DFT results

β-krypton difluoride (P42/mnm), pressure: 2 GPa by mTASK => hole mass (harmonic mean over directions) 2.018 m_e
NOBr (nitrosyl bromide) (Pnma) by rVV10 => computed smallest direct gap 1.124 eV
scheelite-type PbWO4 (I41/a), +1% uniaxial strain along [001], other dimensions held by LDA => mean electron effective mass 0.93 electron masses
ordered Ta0.625Nb0.375 (P4/mmm) by r2SCAN-L (remark: doubtful: it includes the strain energy of another functional's geometry) => formation energy 0.0 eV per atom
MnFeNi4Ga2 (P4/mmm) by LDA => volume 11 Å³ per atom
CrPd2Au6 (C2/m) by MS-PBEl => net magnetic moment 0.4 μB per atom
Ti6RhCu (I4/mmm) by PBEsol => density of states within about 0.4 eV of the Fermi level 1.029 states/eV per atom
CaScPb6 (P4/mmm) by r2SCAN (remark: doubtful) => density of states within about 0.2 eV of the Fermi level 0.577 states/eV per atom
SrP6 (Fddd), at 2 GPa by r2SCAN => computed band gap 0.0 eV
Zr2VCo2Cu (P1) by r2SCAN+rVV10 => formation energy -0.1 eV per atom
FeSeO (P21/c), ε_biax = +2.4% in the (100) plane by HSE06 (remark: doubtful: the k-points may have missed a band edge, or a crossing of bands) => computed band gap 3.0 eV
Ru2Ir9Co (P4/mmm) by optPBE-vdW (remark: doubtful) => largest spin moment on one atom 0.510 μB
CsNa2As (Fm-3m) by GW (G₀W₀@PBE) => computed band gap 1.2 eV
RbPrS2 (R-3m) by r2SCAN => largest spin moment on one atom 1.863 μB
Mo3VS8 (Pmm2) by GFN1-xTB (tight binding) (remark: doubtful: it relaxed to a cell whose proportions differ from the given one's by over 8%) => density of states within about 0.4 eV of the Fermi level 0.486 states/eV per atom
In2GaAl2As5 (I-4m2) by PET-OMAD-S (machine-learned potential) => formation energy -0.3 eV per atom
GaAl3P3Bi (R3m) by HSE06 => elastic constant C13 38.82 GPa, elastic constant C33 148.1 GPa, elastic constant C44 39.21 GPa, Poisson's ratio (Hill average) 0.256, longitudinal speed of sound in a polycrystal 5.699 km/s, transverse speed of sound in a polycrystal 3.263 km/s
Ag2InBi3 (Amm2) by PBEsol => formation energy 0.1 eV per atom
Rb2PdSSe (Cm) by r2SCAN => volume 28 Å³ per atom
MoMnIrGe (F-43m) by HSE06 (remark: doubtful) => computed band gap 0.0 eV
ScGa5B2N8 (P3m1) by TM (remark: doubtful: the cell isn't fully relaxed) => mean electron effective mass 0.90 electron masses
Al2PSb (I-42d), -2.4% uniaxial strain along [100], other dimensions held by HSE06 => computed smallest direct gap 1.841 eV, hole mass (harmonic mean over directions) 0.308 m_e, energy relative to the unstrained cell 4.964 meV/atom, uniaxial stress, positive in tension -2.691 GPa
Pd2Ni3GeSi3 (Amm2), +3.6% shear, axes [010] and [100] by WC => density of states within about 0.2 eV of the Fermi level 0.342 states/eV per atom
RaP2O6 (P-31m) by HSE06 => density 5.873 g/cm³, mean distance to the nearest neighbour 1.817 Å, lattice constant a 4.561 Å, lattice constant c 6.027 Å, mean distance from the P site to its 6 nearest neighbours 1.704 Å
KU2S6 (Immm) by HSE06 => computed band gap 0.0 eV
SnPbGe4Si10 (Amm2), -0.75% biaxial strain in the (010) plane by r2SCAN (remark: doubtful) => mean electron effective mass 0.25 electron masses
Ti2Ir2Zn (P4/mbm), with the lattice vectors of Hf2Ir2Zn by PBEsol => density of states within about 0.2 eV of the Fermi level 0.850 states/eV per atom
fct CoPt by r2SCAN+SOC => net magnetic moment 1.2 μB per atom [experiment: net moment 1.2 μB/atom]
Sc4AuCu2Zn (R-3m) by r2SCAN+SOC => density of states within about 0.2 eV of the Fermi level 0.663 states/eV per atom
Sn3S3Se2Te (P3m1) by rev-vdW-DF2 => formation energy -0.4 eV per atom
SiBi4Se7 (P-3m1), ε_biax = -4.5% in the (0001) plane by HSE06 => computed smallest direct gap 0.896 eV
Sc6As4TeS (C2/m), -2% uniaxial deformation along [001] by HSEsol => computed band gap 0.0 eV